First-principles data

The (010) facet of MgZn2S3 (No. 8) (17.2 Å thick layer) was studied in DFT-PBE, where its ionization potential equals 5.91 eV.
A neutral Si vacancy (site 2 of 2) in GeSi3O8 (P-4) (24-atom cell, from the pure elements) was studied in DFT-PBEsol, where its defect formation energy equals 16.71 eV.
Within DFT-PBE, the (10-10) facet of CrMoN2 (No. 194) (12.0 Å thick layer) (remark: doubtful) is found to have a work function of 4.79 eV.
The (11-20) facet of beta-NaS (6.7 Å thick layer) was studied in DFT-HSE06, where its ionization potential equals 4.74 eV.
bcc Fe (Im-3m) was studied in revPBE, where its theoretical band gap equals 0.00 eV. Experiment gives Fe (Im-3m) a band gap of 0 eV (a metal, no gap).
The point defect Ag_Zn in ordered Mg0.75Zn0.25O (No. 221) (1 in every 4 substituted) was studied in DFT-HSE06 (remark: doubtful), where its net spin moment of the cell equals 0.000 μB and its largest spin moment on one atom equals 0.000 μB.
SnGeBiSb3Te8 (No. 6) was studied in DFT-r2SCAN, where its mean distance from Ge to its 6 nearest neighbours equals 3.030 Å and its mean distance from Sn to its 6 nearest neighbours equals 3.088 Å.
The point defect P_Si (site 2 of 2) in 4H-SiC (+1.2% (0001) epitaxial strain, dopant fraction 1/16) was studied in DFT-r2SCAN (remark: doubtful: it includes the strain energy of another functional's geometry), where its substitution energy equals 2.29 eV.
The point defect Sn_Sb in a sheet of MnSb2F12 (with 16.7% tin) was studied in DFT-PBEsol, where its net spin moment of the cell equals 14 μB and its largest spin moment on one atom equals 4.070 μB.
Within DFT (LDA), GeSb2Se4 (No. 160) (remark: doubtful: the gap is so narrow that the bands may be inverted) is found to have a hole mass (harmonic mean over directions) of 0.148 m_e.
Within DFT-PBEsol, a (11-20) slab of NbN (around 7 Å in thickness) is found to have a density of states within about 0.2 eV of the Fermi level of 0.551 states/eV per atom.
The point defect Se_P in Na4HgP2 (No. 166) (1 in every 8 substituted) was studied in DFT (LDA), where its substitution energy equals -0.76 eV.
Within GLLB-SC, the (11-20) facet of CdZnSSe (No. 156) (4.1 Å thick layer) is found to have a theoretical band gap of 4.37 eV. In the lab, Cd0.5Zn0.5S0.5Se0.5 (wurtzite, P63mc) shows a band gap of 2.43 eV (film, 300 K, optical transmission).
MgZnSn2O6 (No. 146) was studied in rigid-ion Morse (force field), where its shear modulus (Hill average) equals 64.37 GPa, its Young's modulus (Hill average) equals 168.8 GPa, its elastic constant C11 equals 288.2 GPa, its elastic constant C12 equals 115.1 GPa, its elastic constant C13 equals 81.46 GPa and its elastic constant C33 equals 228.0 GPa.
Within PBE+D3, Se substituting for Br in Cs2IBr (I4/mmm) (under -0.8% of biaxial strain in the (001) plane, 1 in 8) (remark: doubtful: it includes the strain energy of another functional's geometry) is found to have a substitution energy of 3.26 eV.
Within PBE+D3(BJ), the (11-20) surface of alpha-Mg3Bi2 (P-3m1) (9.4 Å film) (remark: doubtful: the gap is so narrow that the bands may be crossed or inverted) is found to have a theoretical smallest direct gap of 0.124 eV.